cubic thallium manganese trichloride was studied in BEEF-vdW (remark: in its own antiferromagnetic order), where its net magnetization equals 0.00 μB per atom.

Within vdW-DF3-opt2, Ruddlesden-Popper distrontium titanate is found to have a ΔH$_f$ of -3.31 eV atom⁻¹. Experimentally, it has a formation enthalpy of -2288 kJ/mol (298 K, Kubaschewski's thermochemical tables).

orthorhombic calcium dichloride [#58] was studied in SCAN, where its ΔH$_f$ equals -2.75 eV atom⁻¹. As measured, it has a formation enthalpy of -795.4 kJ/mol (298 K).

Within LDA, Cu2CoSnS4 [I-42m] (remark: without LO-TO splitting) is found to have a maximum zone-center phonon frequency (no LO-TO splitting) of 361 cm-1.

α-nickel monosulfide [#194] was studied in r²SCAN+rVV10, where its calculated E$_g$ equals 0.64 eV. In the lab, it shows a band gap of 0.15 eV (hexagonal NiAs-type, low-temperature phase, single crystal, optical reflectivity).

bcc wolfram was studied in r²SCANh, where its K$_0$ equals 334 GPa. Measurements on it find a bulk modulus of 323.2 GPa (300 K).

Within MS2, Fe2P-type Pt2Ge [P-62m] is found to have a unit-cell edge length a of 6.724 Å and a c-axis length of 3.462 Å. Experimentally, it has a = 6.68, c = 3.53 Å (Fe2P type).

Within LDA, spinel cadmium thiochromite [#227] is found to have a calculated E$_g$ of 0.45 eV. When CdCr2S4 (Fd-3m) is measured, the optical gap is 1.6 eV (spinel, 300 K, approximate).

Within PBEsol, claudetite I (diarsenic trioxide) is found to have a cell volume per atom of 15.7 Å³ per atom. Experiment gives it a volume of 15.41 Å³/atom (diffraction).

Within BEEF-vdW, Br1 Cu1 Se3 [#53] is found to have a unit-cell edge length a of 14.659 Å, a unit-cell parameter b of 5.065 Å and a c-axis length of 7.685 Å. When it is measured, a = 14.363, b = 4.488, c = 7.696 Å (diffraction, on the paper's own axes).

Within LDA, filled skutterudite CeFe4P12 [Im-3] is found to have a polycrystalline shear modulus G of 148 GPa, an isotropic modulus of elasticity E of 352 GPa, an isotropic Poisson ratio ν of 0.184, an elastic tensor component C$_{11}$ of 402 GPa, an elastic tensor component C$_{12}$ of 77.6 GPa and an elastic tensor component C$_{13}$ of 77.6 GPa.

B6P [R-3m] was studied in MS2, where its cell volume per atom equals 8.6 Å³ per atom.

L12 ScPt3 [Pm-3m] was studied in r²SCAN+rVV10, where its ΔH$_f$ equals -1.12 eV atom⁻¹. When it is measured, the formation enthalpy is -380 kJ/mol.

Within revPBE+D3, LaVI5O16 [P21/c] is found to have a unit-cell edge length a of 7.512 Å, a unit-cell parameter b of 18.165 Å, a c-axis length of 12.595 Å and a unit cell parameter beta of 124.34 °.

Within r²SCAN, L12 Cu3Au [Pm-3m] is found to have a ΔH$_f$ of -0.04 eV atom⁻¹. When it is measured, the formation enthalpy is -29 kJ/mol, or -0.074 eV/atom (320 K).

fluorite-type barium difluoride was studied in PBE, where its ΔH$_f$ equals -3.89 eV atom⁻¹. Experimentally, it has a formation enthalpy of -288.9 kcal/mol, or -4.176 eV/atom (298 K).

Within rVV10, iridium(IV) selenide (IrSe$_2$) [#62] is found to have a calculated E$_g$ of 0.00 eV. Measurements on it find an optical gap of 1.0 eV (300 K, direct, approximate).

Within HSE06, rock-salt lead(II) telluride (remark: too near zero to be told from an imaginary frequency; without LO-TO splitting) is found to have a maximum zone-center phonon frequency (no LO-TO splitting) of 14 cm-1. As measured, it has a highest zone-centre phonon of 31.7 cm⁻¹ (a transverse optical mode, at 300 K).

Within LDA, 2D layered perovskite caesium antimony iodide is found to have a ΔH$_f$ of -0.90 eV atom⁻¹.

Within B3LYP, hausmannite (trimanganese tetroxide) (remark: the highest of several in any direction) is found to have a ν$_{LO}$(Γ) of 702 cm-1.

monoclinic bismuth manganese trioxide [#15] was studied in r²SCAN+D3 (remark: the same as without the splitting, since it is a metal in r²SCAN+D3), where its highest Γ-point phonon frequency including LO-TO splitting equals 557 cm-1.

Within PBEsol, dolomite calcium magnesium dicarbonate [#148] is found to have a calculated E$_g$^dir of 5.49 eV.

Within revPBE+D3, Cs1 Te3 Tm1 Zn1 [#63] (remark: 4f levels left out) is found to have a calculated E$_g$ of 1.37 eV.

Within revPBE+D3, tetragonal caesium superoxide is found to have a ΔH$_f$ of -0.89 eV atom⁻¹. Experiment gives it a formation enthalpy of -70.5 kcal/mol (298 K).